Simulation summary

When rhombohedral Sb in R-3m (+2% biaxial strain in the (0001) plane) is calculated with vdW-DF-cx, the V/N is 31.7 Å^3/atom. Experimentally, unstrained Sb (R-3m) has a volume of 30.20 Å³/atom (diffraction). When SrGaSiH in P3m1, trigonal is calculated with PBEsol, the V/N is 18.1 Å^3/atom. Measurements on it find a volume of 19.00 Å³/atom (diffraction). We ran PBE on ε-ZrH$_{2}$ and found that its V/N is 9.2 Å^3/atom. In experiments on it, the volume is 9.13 Å³/atom (diffraction). We ran PET-OMat-S (machine-learned potential) on CaCN$_{2}$ in R$\bar{3}$m, rhombohedral (under 4 GPa) and found that its V/N is 14.1 Å^3/atom. In the lab, CaCN2 (R-3m) at ambient pressure shows a volume of 14.54 Å³/atom (diffraction). When WMoCSi in Pmm2, orthorhombic is calculated with vdW-DF2, the V/N is 13.9 Å^3/atom. When YGa$_{2}$ in P6/mmm, hexagonal (under 1 GPa) is calculated with r²SCAN, the V/N is 20.6 Å^3/atom. As measured, YGa2 (P6/mmm) at ambient pressure has a volume of 21.10 Å³/atom (diffraction). We ran r²SCAN on BaNi$_{2}$P$_{2}$ in I4/mmm, tetragonal and found that its V/N is 18.4 Å^3/atom. When ScAg$_{2}$Al in Fm$\bar{3}$m, cubic is calculated with PET-OMAD-S (machine-learned potential), the V/N is 17.2 Å^3/atom. Experimentally, it has a volume of 17.68 Å³/atom (diffraction). When LiI in Fm-3m is calculated with PBE+D3, the V/N is 26.5 Å^3/atom. Experiment gives it a volume of 27.00 Å³/atom (diffraction). We ran PW91 on MgZnSSe in Pmm2 (+2.4% biaxial strain in the (010) plane) and found that its V/N is 24.6 Å^3/atom. When GeC in R$\bar{3}$m, rhombohedral ((0001) in-plane biaxial strain of +1.2%) is calculated with PBEsol, the V/N is 12.5 Å^3/atom. When diamond cubic Sn is calculated with PBEsol, the V/N is 35.0 Å^3/atom. When it is measured, the volume is 34.19 Å³/atom (diffraction).